First-principles data

crystal & symmetry & case & functional & calculated VBM–CBM gap [eV] & measured \\
\hline
PbSrHfSnO₆ & Pmmm & external pressure of 9 GPa & SCAN & 3.84 & - \\
ordered W₀.₅Mo₀.₅Se₂ & P-6m2 & external pressure of 4.5 GPa & r2SCAN+rVV10 & 0.78 & W0.5Mo0.5Se2 (monolayer, P63/mmc): optical gap 1.63 eV (monolayer, 12 K, photoluminescence) \\
magnesium hafnate (MgHfO₃) & P4mm & with the lattice vectors of MgTiO₃ & GW (G0W0@PBE) & 3.45 & - \\
Mg2ZrGeO6 & Pmm2 & - & LDA & 2.34 & - \\
NaLiY2S4 & P-1 & P-1 order & WC & 1.85 & - \\
SbPbAsO₆ & P312 & - & PBEsol0 & 3.84 & - \\
rock salt sodium fluoride & - & external pressure of 6 GPa & HSE06 & 9.27 & NaF (Fm-3m) at ambient pressure: band gap 11.5 eV (approximate value) \\
HfNbC₂ & P4/mmm & - & revPBE & 0.00 & - \\
ScNbSi₄ & I4/mmm & - & WC & 0.00 & - \\
ordered Hf₀.₂₅Zr₀.₇₅O₂ & P-4m2 & uniaxially strained by -2% along [110] & GW (G0W0@PBE) & 5.69 & - \\
TiSi3Ge4 & P-43m & - & GW (G0W0@PBEsol) & 0.53 & - \\
HfSiC₂ & P3m1 & - & PBEsol & 0.61 & - \\